First-principles data

| Formula | Space group | Case | Theory | Remark | Result | experiment |
|---|---|---|---|---|---|---|
| rhombohedral CoCu$_{4}$ | R$\bar{3}$m | - | MS2 | - | D(E) averaged from about 0.2 eV below to about 0.2 eV above E$_{F}$ 0.395 states/eV per atom; spin polarization P close to the Fermi level -25.40 %; largest on-site spin moment 1.850 μ_B | - |
| cubic NbMo | Pm$\bar{3}$m | on the lattice of WMo | PBE | - | D(E) averaged from about 0.2 eV below to about 0.2 eV above E$_{F}$ 0.551 states/eV per atom; average v$_{F}$ 8.870 10⁵ m/s | - |
| HfZr2MoO8 | Pmm2 | - | CHGNet 0.3.0 (machine-learned potential) | without LO-TO splitting | maximum zone-center phonon frequency (no LO-TO splitting) 590 cm^-1 | - |
| FeSe | P63mc | - | PET-OMat-S (machine-learned potential) | not the ground state | average volume per atom 21.4 Å³/atom | FeSe (P4/nmm): volume 19.66 Å³/atom (295 K, diffraction) |
| trigonal MgCu$_{3}$O$_{4}$ | P3m1 | - | BLYP | - | DOS at the Fermi level 1.067 states/eV per atom | - |
| GaSb | I-4m2 | -0.75% uniaxial strain along [110] | PBEsol | without LO-TO splitting | maximum zone-center phonon frequency (no LO-TO splitting) 151 cm^-1 | unstrained GaSb (zinc blende, F-43m): highest zone-centre phonon 225.6 cm⁻¹ (Raman scattering) |
| cubic Mo$_{3}$Te | Fm$\bar{3}$m | - | PBEsol | - | D(E) averaged from about 0.2 eV below to about 0.2 eV above E$_{F}$ 1.334 states/eV per atom | - |
| cubic MnSe (manganese(II) selenide) | Fm$\bar{3}$m | - | MACE-MPA-0 (machine-learned potential) | not the ground state | ΔE$_{f}$ -0.38 eV per atom | formation enthalpy -171.5 kJ/mol (α, 298.15 K) |
| monoclinic InGaAlN$_{3}$ | Cc | - | r2SCAN | doubtful: it includes the strain energy of another functional's geometry | relative energy taking the Cm atomic ordering with 71% unlike-species pairs as zero -0.882 meV/atom | - |
| rock-salt silver(I) fluoride | Fm$\bar{3}$m | -1% biaxial strain in the (110) plane | PBE | doubtful | D(E) averaged from about 0.2 eV below to about 0.2 eV above E$_{F}$ 0.179 states/eV per atom | - |
| tetragonal Co$_{3}$Pt$_{2}$Cu$_{3}$ | P4mm | - | PBEsol | - | net magnetic moment μ 0.71 Bohr magnetons per atom | - |
| trigonal SnSi$_{5}$C$_{6}$ | P3m1 | +4.5% uniaxial strain along [0001] | PBE | - | calculated band-gap energy 0.60 eV | - |
| Ga5As4Sb | Cm | +3% uniaxial strain along [010] | PET-OMat-S (machine-learned potential) | - | average volume per atom 25.4 Å³/atom | - |
| hexagonal HfSiC$_{2}$ | P6$_{3}$mc | +1.5% uniaxial strain along [11-20] | PBEsol | - | average volume per atom 13.1 Å³/atom | - |
| 2H-MoTe2 | P63/mmc | +2% biaxial strain in the (0001) plane | rVV10 | - | lowest q = 0 optical phonon frequency ν$_{opt}$ (minus sign if imaginary) 22.77 cm^-1 | - |
| hexagonal WMo$_{3}$S$_{8}$ | P$\bar{6}$m2 | +1% biaxial strain in the (0001) plane, other dimensions held | LAK | - | calculated band-gap energy 0.91 eV | - |